Q: What does r2SCAN give for substitutional N on the O site (next to 1 W) in WO$_{3}$ (tungsten oxide) (P$\bar{4}$2$_{1}$m) (8.33% N)?
A: The calculated widest band gap in the vicinity of the Fermi level is 0.489 eV and the calculated energy gap between occupied and unoccupied states is 0.489 eV.
Measurements on undoped WO3 (P21/c) find a band gap of 2.7 eV (indirect).

Q: What does PBE give for substitutional W on the Ti site in TiSi (titanium silicide) (Cmmm) (1 in 16)?
A: The lattice parameter a is 3.608 Å, the lattice parameter b is 4.261 Å, the c-axis length is 3.803 Å, the average nearest-neighbor distance at the 12-coordinate dopant site is 2.752 Å and the relative change in volume per atom is -0.011 %.

Q: What does PBE give for the intermetallic HfZr(10$\bar{1}$0) surface (R$\bar{3}$m) (5.4 Å film)?
A: The electronic density of states near the Fermi level (within about 0.2 eV) is 1.386 states/eV per atom.

Q: What does r2SCAN give for intermetallic Li$_{5}$TlIn (R3m)?
A: The electronic density of states near the Fermi level (within about 0.4 eV) is 0.304 states/eV per atom.

Q: What does PBE give for substitutional Ni on the Ir site in intermetallic IrCuAl$_{4}$ (I422) (1 in 4)?
A: The electronic density of states near the Fermi level (within about 0.4 eV) is 0.404 states/eV per atom.

Task: estimate the SevenNet-l3i5 (machine-learned potential) result for a neutral Al-on-Sb antisite (site 2 of 3) in Ga3AlAsSb3 (R3m) (32-atom cell, from the pure elements).
Answer: defect formation enthalpy ΔH$_{f}$ 0.62 eV

Task: estimate the HSE06@PBE result for the (11-20) surface of A-type Y2O3 (P-3m1) (7.3 Å film).
Answer: calculated smallest valence-to-conduction band gap at the same k-point 4.342 eV
In the lab, bulk Y2O3 (cubic, Ia-3) shows a band gap of 5.6 eV.

Q: What does TPSS give for substitutional Fe on the Mn site in MnTiO$_{3}$ (manganese titanium oxide) (R3c) (1 in 8)?
A: The M$_{tot}$ per cell is 1.002 μB and the largest local spin magnetic moment μ$_{spin}$ is 4.179 μB.

Q: What does r2SCAN+D4 give for substitutional B on the Zn site in Mg$_{2}$CdZnO$_{4}$ (magnesium cadmium zinc oxide) (Pmm2) (1 in 4) (remark: doubtful: it includes the strain energy of another functional's geometry)?
A: The substitutional energy is 1.08 eV.

Task: estimate the PBE result for the (110) surface of PtSn4 (Ccce) (8.4 Å film).
Answer: electron work function 4.11 eV
Experimentally, PtSn4 (orthorhombic PtSn4, Ccce) has a work function of 4.7 eV (film, (010) face, photoemission secondary electron cut-off).

Q: What does PBE0@PBE give for Ga$_{2}$Al$_{2}$GeO$_{8}$ (C2/m)?
A: The calculated widest band gap in the vicinity of the Fermi level is 5.631 eV and the calculated energy gap between occupied and unoccupied states is 5.631 eV.

Task: estimate the MACE-MPA-0 (machine-learned potential) result for the intermetallic TaW$_{2}$(001) surface (Fmmm) (13.6 Å film).
Answer: surface energy per unit area 3.38 J/m²

Task: estimate the r2SCAN result for the cubic SrF$_{2}$(110) surface (4.1 Å film).
Answer: surface energy per unit area 0.59 J/m²
Experiment gives SrF2 (fluorite, Fm-3m) a surface energy of 0.26 J/m² (controlled cleavage).

Q: What does PBE give for the (100) surface of InAl2P2As (Imm2) (4.0 Å film) (remark: doubtful: it includes the strain energy of another functional's geometry)?
A: The surface energy per unit area is 0.59 J/m².

Q: What does PBEsol give for a neutral Mo-site vacancy (site 2 of 2) in δ-MoN (P6$_{3}$mc) (32-atom cell, N-rich)?
A: The defect formation enthalpy ΔH$_{f}$ is 0.20 eV.

Q: What does WC give for substitutional Sb on the Si site in β-Si$_{3}$N$_{4}$ (1 in 12)?
A: The calculated widest band gap in the vicinity of the Fermi level is 1.810 eV and the calculated energy gap between occupied and unoccupied states is 0.000 eV.
As measured, undoped Si3N4 (amorphous) has a band gap of 5.0 eV (298 K).

Task: estimate the LAK result for substitutional Cd on the Na site in NaIO$_{2}$F$_{2}$ (Cmcm) (1 in 4) (remark: doubtful: a missing or small moment may come from starting with too little spin, or none).
Answer: M$_{tot}$ per cell 0.002 μB and largest local spin magnetic moment μ$_{spin}$ 0.002 μB

Task: estimate the LDA result for substitutional Cu on the Co site in intermetallic Fe$_{7}$Co (Im$\bar{3}$m) (1 in 4).
Answer: lattice parameter a 5.517 Å, average nearest-neighbor distance at the 8-coordinate dopant site 2.415 Å and relative change in volume per atom 0.203 %

Q: What does SevenNet-0 (machine-learned potential) give for a neutral Zr vacancy in Zr3TiC4 (Pm-3m) (32-atom cell, from the pure elements)?
A: The defect formation enthalpy ΔH$_{f}$ is 8.34 eV.

Q: What does LDA give for CoAgAl2 (P4/mmm) (remark: doubtful: it includes the strain energy of another functional's geometry)?
A: The E$_{form}$ is -0.39 eV/atom.

Task: estimate the PBEsol result for Pd$_{6}$GeSi$_{2}$ (P$\bar{6}$2m).
Answer: lowest zone-center optical phonon frequency (negative if imaginary) 43.40 1/cm

Q: What does r2SCAN give for substitutional N on the O site (site 3 of 3) in a sheet of SbAsO$_{4}$ (1 in 16)?
A: The lattice parameter a is 4.911 Å, the lattice parameter b is 6.975 Å, the distance between the outermost atomic planes is 3.349 Å, the average distance from the dopant atom to the nearest neighboring atom is 1.809 Å and the relative change in area per atom is 1.052 %.

Q: What does PET-OMat-S (machine-learned potential) give for substitutional Y on the Th site in ThTc$_{2}$Si$_{2}$ (thorium technetium silicide) (I4/mmm) (under +1.6% of biaxial strain in the (001) plane (on the ordered crystal's own axes), 1 in 5)?
A: The substitutional energy is 0.28 eV.

Q: What does LDA give for substitutional In on the Sn site in WSn$_{3}$S$_{8}$ (tungsten tin sulfide) (R$\bar{3}$m) (8.33% In)?
A: The electronic density of states near the Fermi level (within about 0.4 eV) is 0.351 states/eV per atom.

Q: What does PBE give for a neutral Re-site vacancy in Re$_{2}$MoO$_{9}$ (rhenium molybdenum oxide) (Cmmm) (24-atom cell)?
A: The electronic density of states near the Fermi level (within about 0.4 eV) is 0.287 states/eV per atom.

Q: What does HSE06 give for substitutional Sn on the Cd site (site 2 of 2) in MgCd$_{2}$Zn$_{3}$O$_{6}$ (magnesium cadmium zinc oxide) (Cm) (1 in 6)?
A: The calculated energy gap between occupied and unoccupied states is 0.993 eV.

Q: What does LDA give for the diamond-cubic Ge(111) surface (16.6 Å film, hydrogen-capped)?
A: The E$_{surf}$ with the bulk solid and H$_{2}$ molecules as reference states is 0.168 J/m².

Task: estimate the PBE+D3 result for a 2D sheet of Sr$_{2}$CuO$_{2}$I$_{2}$ (I4/mmm) (1 layer).
Answer: electron work function 5.97 eV

Task: estimate the r2SCAN result for substitutional Pb on the Ga site in a sheet of GaS (gallium sulfide) (1 in 18).
Answer: largest local spin magnetic moment μ$_{spin}$ 0.126 μB

Q: What does PBEsol give for substitutional Sn on the Si site (site 4 of 4) in GeSi$_{2}$N$_{4}$ (Pm) (1 in 8) (remark: doubtful: it includes the strain energy of another functional's geometry)?
A: The substitutional energy is 3.68 eV.

Task: estimate the SCAN result for a neutral Ga antisite on the As site (next to 1 Al and 3 Ga) in Ga$_{2}$AlAs$_{3}$ (gallium aluminum arsenide) (P3m1) (under +3% of biaxial strain in the (0001) plane ({111} on the underlying cubic axes), 24-atom cell) (remark: doubtful: the moment doesn't fit the electron count, so bands are partly filled on this k-mesh).
Answer: M$_{tot}$ per cell 0.778 μB and largest local spin magnetic moment μ$_{spin}$ 0.123 μB

Task: estimate the PBE result for the (001) surface of monoclinic ZrO2 (P21/c) (5.3 Å film).
Answer: average nearest-neighbor distance 1.995 Å, z$_{max}$ − z$_{min}$ of the slab's atomic positions 4.509 Å and separation of the closest pair of atoms 1.980 Å